Computed values

When CuAsS in P-3m1 is calculated with HSE, the atomic volume is 20 Å3/atom. Measurements on CuAsS (Pnma) find a volume of 19.35 Å³/atom (298 K, diffraction).

We ran PBEsol+SOC on tetragonal CdNiSnSe4 in I-4 (remark: not the ground state) and found that its DOS within ~0.2 eV of EF is 0.647 states/eV per atom, its largest atomic spin magnetic moment is 1.076 Bohr magnetons and its maximum absolute local orbital moment is 0.131 Bohr magnetons.